First-principles data

1. Si (space group Pm-3m), at 10 GPa: PW91 electronic DOS in a window of about ±0.2 eV centered on the Fermi energy 0.403 states/eV per atom, average Fermi velocity 13.26 10⁵ m/s
2. Zr4CN3 (space group Pm-3m): PBEsol electronic DOS in a window of about ±0.2 eV centered on the Fermi energy 0.298 states/eV per atom
3. IrRu5 (space group P-6m2): LDA electronic DOS in a window of about ±0.2 eV centered on the Fermi energy 0.787 states/eV per atom
4. IrNiGeSi (space group Pmn21): r2SCAN electronic DOS in a window of about ±0.2 eV centered on the Fermi energy 0.163 states/eV per atom
5. Bi3As5 (space group R3m), at 1 GPa: PBE+D3 (remark: doubtful) electronic DOS in a window of about ±0.2 eV centered on the Fermi energy 0.078 states/eV per atom
6. Zr2SnCGe2 (space group I-4m2), -1.5% biaxial strain in the (001) plane: PBEsol electronic DOS in a window of about ±0.2 eV centered on the Fermi energy 0.437 states/eV per atom, average in-plane normal stress (+ tensile, − compressive) -0.882 GPa
7. HFeO2 (space group Cmcm): r2SCAN (remark: not the ground state) electronic DOS in a window of about ±0.2 eV centered on the Fermi energy 0.186 states/eV per atom, spin polarisation in the vicinity of the Fermi level 31.53 %, highest spin magnetic moment among all atomic sites 4.132 μ_B; vs lab value: HFeO2 (Pnma): ordered moment = 3.8 μB (powder, for Fe, quoted from Bocquet and Kennedy)
8. Pd2GeBi (space group Cm), +0.5% uniaxial strain along [100]: PW91 electronic DOS in a window of about ±0.2 eV centered on the Fermi energy 0.354 states/eV per atom
9. B1 lanthanum monoarsenide, -1.2% biaxial strain in the (001) plane: PBE+D3(BJ) (remark: doubtful) electronic DOS in a window of about ±0.2 eV centered on the Fermi energy 0.123 states/eV per atom
10. TaWTiC3 (space group P3m1): PBEsol electronic DOS in a window of about ±0.2 eV centered on the Fermi energy 0.360 states/eV per atom
11. Co2IrTiSi4 (space group Pm), at 8 GPa: SCAN electronic DOS in a window of about ±0.2 eV centered on the Fermi energy 0.625 states/eV per atom
12. Ni4SiGe3 (space group Pm), -0.8% biaxial strain in the (100) plane: PBE electronic DOS in a window of about ±0.2 eV centered on the Fermi energy 0.288 states/eV per atom
13. MoW5TiTa (space group R3m): optB86b-vdW electronic DOS in a window of about ±0.2 eV centered on the Fermi energy 0.559 states/eV per atom
14. TaHfO4 (space group P4/mmm): PBEsol electronic DOS in a window of about ±0.2 eV centered on the Fermi energy 0.717 states/eV per atom
15. NbBiBa2O6 (space group P4/mmm), on the lattice of Sr2BiNbO6: LDA electronic DOS in a window of about ±0.2 eV centered on the Fermi energy 0.116 states/eV per atom
16. ZnAgN (space group P6_3/mmc): r2SCAN electronic DOS in a window of about ±0.2 eV centered on the Fermi energy 0.098 states/eV per atom
17. WReO6 (space group P4/mmm), at 5 GPa: PBE electronic DOS in a window of about ±0.2 eV centered on the Fermi energy 0.164 states/eV per atom
18. Pd6FeMn (space group P4/mmm): WC electronic DOS in a window of about ±0.2 eV centered on the Fermi energy 0.733 states/eV per atom, spin polarisation in the vicinity of the Fermi level -8.62 %, highest spin magnetic moment among all atomic sites 3.739 μ_B
19. NbVN2 (space group P-6m2): PBEsol electronic DOS in a window of about ±0.2 eV centered on the Fermi energy 0.170 states/eV per atom, average Fermi velocity 2.465 10⁵ m/s
20. indium metal (In) (space group I4_1/amd): PBEsol electronic DOS in a window of about ±0.2 eV centered on the Fermi energy 0.543 states/eV per atom
21. SnZnAg6 (space group Pmm2): PBE+D3 electronic DOS in a window of about ±0.2 eV centered on the Fermi energy 0.331 states/eV per atom
22. Cu2Ni (space group I4/mmm): PBE (remark: doubtful) electronic DOS in a window of about ±0.2 eV centered on the Fermi energy 0.634 states/eV per atom
23. Cu3Au-type Pt3Mn, at 12 GPa: PBE electronic DOS in a window of about ±0.2 eV centered on the Fermi energy 0.781 states/eV per atom, average Fermi velocity 4.196 10⁵ m/s, spin polarisation in the vicinity of the Fermi level 32.52 %, highest spin magnetic moment among all atomic sites 3.662 μ_B; vs lab value: Pt3Mn (Pm-3m) at ambient pressure: ordered moment = 3.6 μB (for Mn, 77 K, neutron diffraction with magnetization)
24. VMn2SbTe5, sheet: PBEsol electronic DOS in a window of about ±0.2 eV centered on the Fermi energy 0.642 states/eV per atom, spin polarisation in the vicinity of the Fermi level 55.11 %, highest spin magnetic moment among all atomic sites 4.048 μ_B